Calculated properties

Within HLE17, Ni2SiO4 spinel is found to have a largest local magnetic moment (spin contribution) of 1.596 μB. When Ni2SiO4 (Pnma) is measured, the ordered moment is 2.08 μB (for Ni, the larger of two sites' moments, at 2 K, by neutron diffraction, on a powder). Within HSE12, AgCu2MnSe4 (space group I-42m) is found to have a largest local magnetic moment (spin contribution) of 3.903 μB.